Calculations on Li3NbO4 [I-43m] with HSE06 hybrid DFT yield a calculated bandgap energy of 5.52 eV.

With r2SCAN+rVV10, we obtain for W(NH₃)O₃ [#1] a density ρ of 5.30 g/cm³ and an E_coh per atom of 4.98 eV per atom.

With r2SCAN meta-GGA, we obtain for Ba₂ThSnO₆ [#148] a conduction-band density of states effective mass of 0.56 mₑ, a minimum directional electron effective mass of 0.58 mₑ, a maximum directional electron effective mass of 0.58 mₑ, an interband spacing to the next-higher band at the electron band edge of 0.48 eV, a density of states effective mass of holes m_dh of 8.28 mₑ and a smallest principal effective mass of holes of 1.50 mₑ.

With an optimally tuned hybrid with spin-orbit coupling, we obtain for Zn₂GaO₂(BO₃) [#55] a calculated bandgap energy of 5.30 eV.

With r2SCAN, harmonic, we obtain for KSrAs [#194] (element: Sr) a r2SCAN rms vibrational amplitude of Sr per Cartesian direction at 298 K of 0.131 Å.

With r2SCAN, from the optical spectrum, we obtain for SrAl₇P [#107] a free-carrier plasma frequency ω_p of 5.28 eV.

Calculations on α-MnS [Fm-3m] (transition: Néel) with r2SCAN+rVV10 fit to orders yield a mean-field T_N from exchange constants fitted to magnetic orderings of 320 K, a Curie-Weiss temperature from energy mapping of -679 K, a magnon bandwidth from energy mapping of 44 meV and a magnon speed from a fit to the energies of magnetic configurations of 19.2 km/s. In the lab, it shows a Curie-Weiss temperature of -528 K (fcc lattice of Mn ions).

With r2SCAN+rVV10, we obtain for Cs2PtC2 [P-3m1] a frequency of the highest optical mode at q = 0 neglecting LO–TO splitting of 1850 cm^-1, a wavenumber of the most intense infrared absorption band of 555 cm^-1, a strength of the most intense infrared absorption line normalised to the summed strength of all lines of 36 %, an integrated intensity of the strongest infrared band of 146 km/mol per formula unit and a total integrated infrared absorption intensity per unit volume of 2.84 km/mol per Å³. Measurements on it find a highest zone-centre phonon of 1835 cm⁻¹ (powder, Raman).

With r2SCAN meta-GGA, we obtain for CdPdF₄ [#140] a modulus of rigidity of 35 GPa and a Young's modulus of elasticity of 93 GPa.

Calculations on YMg₂ Laves phase with r2SCAN meta-GGA yield a volume of 26.1 Å³/atom. Experimentally, it has a volume of 25.65 Å³/atom (diffraction).

Calculations on K₂TlTaS₄ [#36] with r2SCAN+rVV10 yield a volume of 28.3 Å³/atom.

Calculations on CuGaAl [P4mm] with r2SCAN meta-GGA yield a solar-weighted absorptance of a planar surface of 32 %, a quasi-static Q_LSPR (−ε_1/ε_2) at 250 nm of 1.30, a reflectivity R(λ = 250 nm) of 67 %, a luminous transmittance in daylight (10 nm film) of 9 %, a reflectance contrast between polarisations at 250 nm of 5 points and an E_p,mid/E_p,max of the three principal plasma energies of 1.

Calculations on Cu3Si5P8 [C2] with r2SCAN meta-GGA yield a volume of 17.8 Å³/atom.

With r2SCAN meta-GGA, we obtain for TaW2Al8 [C2/m] a volume of 15.2 Å³/atom.

Calculations on Li₂MoF₆ (lithium hexafluoromolybdate(IV)) [#14] with r2SCAN+U (remark: the magnetic order is undecided) yield a magnetic moment per atom of 0.22 μ_B/atom.

With r2SCAN meta-GGA, we obtain for LaNiIn₄ [#63] a formation energy per atom of -0.49 eV per atom.

Calculations on K₂MoO₄ (potassium molybdate) [#12] with r2SCAN meta-GGA yield a volume of 18.1 Å³/atom. Measurements on it find a volume of 18.21 Å³/atom (diffraction).

With r2SCAN meta-GGA, we obtain for Li₂GeO₃ (lithium metagermanate) [#169] a calculated bandgap energy of 4.12 eV. As measured, Li2GeO3 (phase not stated) has an optical gap of 6.0 eV (approximate value, photoluminescence).

With r2SCAN+rVV10, we obtain for NaBaBi [#194] a calculated bandgap energy of 0.45 eV.

With r2SCAN meta-GGA, we obtain for AcScSe₂S [#63] a position of the strongest Raman peak above 50 cm⁻¹ of 233 cm^-1, a dS/dΩ of the strongest Raman line with ω > 50 cm⁻¹ of 536.2 10⁻⁹ per cm and steradian, a differential Raman cross-section per unit volume summed over all non-LO lines above 50 cm⁻¹ of 1390.2 10⁻⁹ per cm and steradian, a fraction of the total integrated Raman intensity in the strongest peak of 39 % and a frequency of the highest optical mode at q = 0 neglecting LO–TO splitting of 314 cm^-1.

With HSE06 hybrid DFT, we obtain for Rb3Co2H9 [R3m] a calculated lowest direct bandgap of 3.98 eV.

Calculations on K3Nb2V3O14 [P31m] with r2SCAN meta-GGA yield a density ρ of 3.32 g/cm³ and an E_coh per atom of 5.72 eV per atom.

Calculations on Si₂O₃ (silicon sesquioxide) [#167] with r2SCAN, averaged at 300 K yield a direction-averaged hole mass of 0.60 mₑ.

With r2SCAN meta-GGA, we obtain for Na2Ga3N3 [P3m1] a maximum atomic magnetic moment μ_max of 0.10 Bohr magnetons, a spontaneous magnetization of 0.03 T and an absolute spin polarisation at the Fermi level of 11 %.

Calculations on K2Ti(BO3)2 [R-3m] with r2SCAN, averaged at 300 K yield a direction-averaged hole mass of 1.66 mₑ.

With GGA-PBEsol, we obtain for PdAg₅CdIn [#123] a full-QHA α_V/3 at 300 K (PBEsol) of 21.1 ppm/K and a degree of compensation of positive thermal expansion by NTE modes at T = 300 K, calculated with PBEsol of 0.0 %.

Calculations on Rb₃AuGe₄ [#59] with HSE06 hybrid DFT yield a calculated lowest direct bandgap of 1.52 eV, a density ρ of 4.55 g/cm³ and a signed distance to the hull of all other phases (positive above) of -73 meV per atom.

With r2SCAN with independent particles and HSE06's gap, where absorption reaches 1 per μm, we obtain for Hg6(PF6)Te4F3 [R3] a threshold energy hν for an absorption coefficient of 1 per micron of 3.83 eV.

Calculations on RhTe₆Cl₃ [#167] with r2SCAN+D4 yield an average electron effective mass of 1.11 mₑ.

Calculations on Th₃IrAl₅ [#189] with r2SCAN meta-GGA yield a volume of 22.1 Å³/atom.

Calculations on NaOH (sodium hydroxide) [#14] with r2SCAN+rVV10 yield a density ρ of 2.29 g/cm³, a signed distance to the hull of all other phases (positive above) of -140 meV per atom and an E_coh per atom of 3.58 eV per atom. In experiments on NaOH (Cmcm), the density is 2.03 g/cm³ and the cohesive energy is 999.75 kJ/mol (298 K).

With HSE06 hybrid DFT, we obtain for HfSnO₄ [#30] a calculated bandgap energy of 4.84 eV.